[PBEsol] defect chalcopyrite ZnGa2S4 in I-4, neutral S vacancy, 35-atom supercell: calculated widest gap near the Fermi level = 2.224 eV, calculated gap between filled and empty levels = 2.224 eV
[HSE03] MgZn3O4 in R-3m, (11-20) surface, 4.6 Å film (remark: doubtful: the step to a band edge, which was taken from another method's bands, may not hold here): ionization energy = 5.16 eV
[PW91] K2Au2GeSe4, (010) film, about 10 Å thick (on the ordered crystal's own axes): ionization energy = 5.04 eV
[PBEsol] monoclinic La3Al11 in C2/m, Zn substituting for Al (12-fold site), 1-in-22 replacement: density of states within about 0.4 eV of the Fermi level = 0.348 states/eV per atom
[r2SCAN] Pd2NiIr5Si8 in Cm: formation energy = -0.70 eV per atom
[PBEsol] trigonal PtSeTe(11-20) surface in P3m1, 5.9 Å thick layer: mean distance to the nearest neighbour = 2.510 Å, distance between the film's outermost nuclei = 3.731 Å, shortest distance between two atoms = 2.427 Å
[PBEsol] rhombohedral Al4P3As in R3m: hole mass (harmonic mean over directions) = 0.336 m_e, shear modulus (Hill average) = 44.11 GPa, Young's modulus (Hill average) = 112.4 GPa, elastic constant C11 = 150.6 GPa, elastic constant C12 = 53.85 GPa
[LDA] orthorhombic MnAs in Pnma: density of states within about 0.2 eV of the Fermi level = 0.570 states/eV per atom, spin polarisation near the Fermi level = -20.31 %, largest spin moment on one atom = 1.947 μB; vs measured: MnAs (P63/mmc): ordered moment = 3.3 μB (for Mn, 4 K, neutron diffraction)
[PBE+D3(BJ)] trigonal WMoSSe3 in P3m1, Nb substituting for W (next to 6 Se), 16.7% Nb substitution: lattice constant a = 3.259 Å, lattice constant c = 25.00 Å, mean distance from the doped site to its 6 nearest neighbours = 2.555 Å, change in volume per atom = 0.205 %
[HSE06] monoclinic SnGeSb4Se4Te4 in Cm (remark: doubtful: the gap is so narrow that the bands may be crossed or inverted): calculated smallest direct gap = 0.118 eV
[BLYP] LaYO3 in P3m1, (11-20) surface, 3.8 Å film: electron affinity = 1.42 eV
[PET-OMat-S (machine-learned potential)] monoclinic Si2CGe in Cm: volume = 15.2 Å³ per atom
[PET-OMat-S (machine-learned potential)] Ge5Si in P3m1: formation energy = 0.01 eV per atom
[r2SCAN+rVV10] orthorhombic WMoN2(100) surface in Imm2, 5.7 Å thick layer: calculated band gap = 0.00 eV
[r2SCAN] NiSiAs in F-43m, (110) surface, 5.9 Å film (remark: doubtful: it includes the strain energy of another functional's geometry): surface energy = 0.53 J/m²
[PBE+D3(BJ)] trigonal SnSSe in P3m1: lattice constant a = 3.748 Å, lattice constant c = 11.87 Å